Simulation summary

Crystal; Space group; Case; lab value; Functional; Remark; Result
CaCdCo6F16; I422; -; -; harmonic phonons (r2SCAN+U, with PBEsol+U's Born charges); -; "lowest optical phonon at Γ (negative if imaginary) by r2SCAN+U -47 cm⁻¹; highest phonon at Γ without the LO shift by r2SCAN+U 462 cm⁻¹; lowest phonon among the waves that double the cell (negative if imaginary) by r2SCAN+U -78 cm⁻¹; most imaginary phonon (negative, or 0 if there is none) by r2SCAN+U -78 cm⁻¹; top of the phonon spectrum by r2SCAN+U 489 cm⁻¹"
MgSeO3·3H2O; No. 198; -; -; r2SCAN; -; "density 2.42 g/cm³; cohesive energy 3.80 eV/atom"
Zn14AuHf13O42; P1; -; -; r2SCAN, from the elastic constants; -; "longitudinal sound speed of a polycrystal 5.84 km/s; shear sound speed of a polycrystal 3.08 km/s; Debye temperature from the elastic constants 454 K"
Hg10CuGdSe4S8; No. 1; -; -; r2SCAN+rVV10; the magnetic order is undecided; "largest atomic moment 6.97 μB; magnetisation 0.13 T; lead of parallel spins over the best other order 0.0 meV per magnetic atom"
ReTa2RhBi12O28; No. 1; (10-1) surface plane; -; r2SCAN; -; surface energy 0.58 J/m2
chalcopyrite InCuSe2; -; -; bulk modulus = 72 GPa (X-ray diffraction in a diamond anvil cell); r2SCAN; -; bulk modulus 61 GPa
AlZn2PN4; No. 7; -; -; HSE06; -; theoretical band gap 4.59 eV
AlCoLa; No. 129; -; -; r2SCAN; -; "shear modulus 22 GPa; Young's modulus 58 GPa"
HgGa2O4; Pnma; (210) surface; -; r2SCAN; -; surface energy 0.98 J/m2
V2O5; No. 1; without spin polarization; V2O5 (Pmmn): formation enthalpy = -2.296 eV/atom (298.15 K); r2SCAN+U; -; energy of formation -2.24 eV/atom
apatite-type Gd5Si3O12N; -; -; -; r2SCAN; the magnetic order is undecided; "largest atomic moment 6.89 μB; magnetisation 0.00 T; lead of parallel spins over the best other order -1 meV per magnetic atom"
Gd2WO6; P212121; -; -; a learned potential, on slabs that it relaxed and DFT didn't; -; "mean surface energy of the equilibrium shape, from slabs that a learned potential relaxed and DFT didn't 1.16 J/m²; share of the equilibrium shape on its main form of face, from slabs that a learned potential relaxed and DFT didn't 29 %; flatness of the equilibrium shape, from slabs that a learned potential relaxed and DFT didn't 1.05; elongation of the equilibrium shape, from slabs that a learned potential relaxed and DFT didn't 1.01; sphericity of the equilibrium shape, from slabs that a learned potential relaxed and DFT didn't 0.94"